W6Fe6C (Fd-3m): calculated and measured properties

Curie-Weiss temperature. Calculations give 1190 K with DFT-r2SCAN. Experiment gives 28 K (η-carbide type, Curie-Weiss susceptibility fit).

Volume. Calculations give 12.86 Å³/atom with DFT-r2SCAN and 12.47 Å³/atom with DFT-PBE. Experiment gives 12.56 Å³/atom (diffraction).

Lattice constant a. Calculations give 10.9 Å with DFT-PBE. Experiment gives 10.934 Å (eta (filled Ti2Ni type)) and 10.93 Å (diffraction).